Relaxed structures from a DFT study of interstitial Co in InP (F-43m)

They can include metastable forms and reference structures, such as a clean host or a free molecule. Learned potentials proposed many of the starting structures, and made any amorphous part.

A periodic cell (CoIn27P27, charge +2, atomic moments summing to 2.6 μB), relaxed in r2SCAN+rVV10 with forces of up to 0.23 eV/Å left:
55
Lattice="-8.8286 0 8.8286 0 8.8286 8.8286 -8.8286 8.8286 0" pbc="T T T"
In -5.871 5.905 0.116
In -2.892 0.062 2.889
In -8.798 5.9 2.949
In -5.881 8.827 2.946
In -5.866 2.961 2.951
P -4.405 4.424 4.41
P -7.341 7.36 4.415
P -10.275 10.316 4.413
In -5.875 0.13 5.879
In -8.808 2.968 5.886
In -2.938 2.965 5.864
In -11.648 5.915 5.875
In -5.874 5.899 5.879
In -0.098 5.909 5.883
In -8.81 8.835 5.87
In -5.878 11.666 5.879
P -7.341 4.424 7.345
P -4.406 7.358 7.347
P -10.277 7.389 7.371
P -13.207 10.316 7.365
P -7.365 10.293 7.368
P -10.302 13.23 7.361
In -8.846 0.053 8.844
In -11.757 2.972 8.826
In -5.882 2.962 8.804
In -8.813 5.892 8.805
In -2.947 5.897 8.806
In -5.868 8.833 8.808
In -11.751 8.855 8.837
In -8.82 11.788 8.825
P -10.292 4.442 10.29
P -13.202 7.381 10.314
P -7.377 7.39 10.267
P -16.153 10.302 10.291
P -10.292 10.329 10.297
P -4.419 10.313 10.282
P -13.223 13.228 10.275
P -7.352 13.225 10.312
P -10.283 16.159 10.288
In -5.874 5.92 11.632
In -8.818 2.97 11.736
In -11.765 5.894 11.78
In -8.832 8.855 11.753
In -11.764 11.79 11.77
P -10.299 7.386 13.219
P -13.218 10.288 13.219
P -7.367 10.314 13.219
P -10.271 13.238 13.223
P -16.121 13.291 13.286
P -13.266 16.146 13.255
In -11.771 8.832 14.715
Co -14.692 14.753 14.653
P -13.289 13.297 16.115
P -10.295 10.312 16.16
P -16.122 16.134 16.153
